DFT results

DFT (PBE) gives SnSi3O8 (Pmm2) (-1% uniaxial strain along [001]) a lattice constant a of 6.238 Å, a b of 6.250 Å, a unit-cell parameter c of 5.626 Å, a crystallographic density D_x of 5.011 g/cc, a mean nearest-neighbor separation of 1.804 Å and a minimum first-shell distance around Si of 1.706 Å.
PBE+D3(BJ) gives LuTaCl8 (P2) a lattice constant a of 6.191 Å, a b of 7.350 Å, a unit-cell parameter c of 6.225 Å, a crystallographic density D_x of 3.896 g/cc, a mean nearest-neighbor separation of 2.373 Å and a conventional unit-cell parameter β of 105.8 °.
r2SCAN meta-GGA gives alpha-cobalt metal (+1.6% biaxial strain in the (0001) plane) an atomic volume of 10.9 Å3/atom. Experimentally, unstrained Co (P63/mmc) has a volume of 11.08 Å³/atom (diffraction).
PBE+U gives MnFe2Ta2O8 (C2/c) an atomic volume of 12.1 Å3/atom.
HSE06@PBE gives Ga5AlAs6 (Cm) (+0.75% biaxial strain in the (001) plane) a calculated lowest direct bandgap of 0.916 eV.
MACE-MPA-0 (machine-learned potential) predicts that Mg2Hg3Zn3S8 (P3m1) (+2% biaxial strain in the (0001) plane) has a strain-induced change in total energy of 5.444 meV atom⁻¹ and an avg. in-plane stress (+ = tension) of 1.819 GPa.
AM05 gives ZrHfSi4 (P2/c) a calculated energy band gap of 0.00 eV.
DFT (PBE) predicts that ScNbO4 (P-4m2) (at 2 GPa) has an atomic volume of 10.7 Å3/atom.
PBEsol+D3(BJ) predicts that NaSH (R3m) has an atomic volume of 15.5 Å3/atom.
DFT-LDA gives B2 PtAl (Pm-3m) (+1.5% biaxial strain in the (001) plane) an atomic volume of 14.0 Å3/atom.
DFT (PBEsol) gives InGa5Al2N8 (I-4m2) (-0.5% biaxial strain in the (001) plane) a conduction-band effective mass of 0.19 m₀.
DFT-LDA predicts that NbMoCN (P3m1) has a density of states N(E) averaged over approximately E_F ± 0.2 eV of 0.298 states/eV per atom.
DFT (PBEsol) gives HfZrMo2O8 (Pmmm) an atomic volume of 10.3 Å3/atom.
PET-MAD-S 1.6 (machine-learned potential) gives SnHfO4 (Cmmm) a minimum optical phonon frequency ω_min at the Γ point (imaginary modes negative) of 118.5 cm-1.
r2SCAN meta-GGA predicts that hexagonal zinc monosulfide (started as wurtzite) has an energy relative to the R3m phase of 1.45 meV atom⁻¹.
SevenNet-l3i5 (machine-learned potential) predicts that MgCo6Si6 (P6/mmm) has an elastic tensor component C44 of 63.12 GPa.